DFT results

TaVGe2 [#166] by TPSS (remark: not the ground state) → density of electronic states g(E) within roughly 0.2 eV on either side of the Fermi level 1.043 states/eV per atom, average electron speed at the Fermi level 2.182 10⁵ m/s, spin polarization around the Fermi energy 41.86 %, maximum site-projected spin moment 1.169 μ_B
rutile TiO2 [P42/mnm], -3% biaxial strain in the (100) plane by PBE0 → calculated energy gap 4.27 eV [expt.: unstrained TiO2 (rutile, P42/mnm): band gap = 3.0 eV (direct)]
TaW3 [Pm-3n] by MACE-MPA-0 (machine-learned potential) → lowest ω_opt(Γ) (< 0 if imaginary) 75.76 1/cm
Sr3MgPtO6 [#167], -1.6% [1-100] uniaxial strain by DFT-LDA → average transverse strain 0.434 %
TiSiO4 [Cmmm], +0.75% biaxial strain in the (001) plane by vdW-DF-cx → atomic volume 9.3 Å³/atom
MgIn [P4/mmm] by AM05 → calculated energy gap 0.00 eV
CaCdO2 [P4/mmm] by GGA-PBE → calculated energy gap 0.46 eV [expt.: Cd0.5Ca0.5O (alloy, Fm-3m): optical gap = 2.83 eV]
Lu2Mn3Sb3O14 [#12] by PBE+U → unit-cell parameter a 12.46 Å, length of lattice vector b 7.307 Å, lattice constant c 7.191 Å, β (conventional cell) 124.6 °
MgTaNbO6 [#113], -1.6% [001] uniaxial strain by r²SCAN → strain energy per atom 3.115 meV/atom, uniaxial stress (tension positive) -5.531 GPa
GaSbTe3 [R3m], on the lattice of InSbTe3 by vdW-DF-C09 → density of electronic states g(E) within roughly 0.2 eV on either side of the Fermi level 0.327 states/eV per atom
Ga2GeSiO7 [#8], lattice parameters set to In2GeSiO7 values by r²SCAN (remark: doubtful) → reciprocal of the direction-averaged inverse hole effective mass 3.111 m_0
Ga8P3NAs4 [#160], under biaxial strain of +1.5% in the (0001) plane by PBEsol+D3 (remark: doubtful: it includes the strain energy of another functional's geometry) → strain energy per atom 0.061 meV/atom